LuH3 (P-3c1): calculated and measured properties

Bulk modulus. Calculations give 89.8 GPa with r2SCAN. Experiment gives 90 GPa (hexagonal (hcp metal sublattice), pressure derivative fixed at 4, equation of state fit).

Lattice constant c. Calculations give 6.301 Å with PBEsol and 6.385 Å with r2SCAN. Experiment gives 6.443 Å (hexagonal, H/M 2.9-3.0, X-ray diffraction) and 6.441 Å (hexagonal (hcp-LuH3), powder, X-ray diffraction refinement).

Density. Calculations give 8.61 g/cm³ with r2SCAN and 8.48 g/cm³ with HSE06. In the lab it is 8.36 g/cm³ (hexagonal).

Lattice constant a. Calculations give 6.042 Å with PBEsol and 6.1 Å with r2SCAN. Measurements give 6.173 Å (trigonal, 300 K, powder XRD) and 6.182 Å (hexagonal (hcp-LuH3), powder, X-ray diffraction refinement).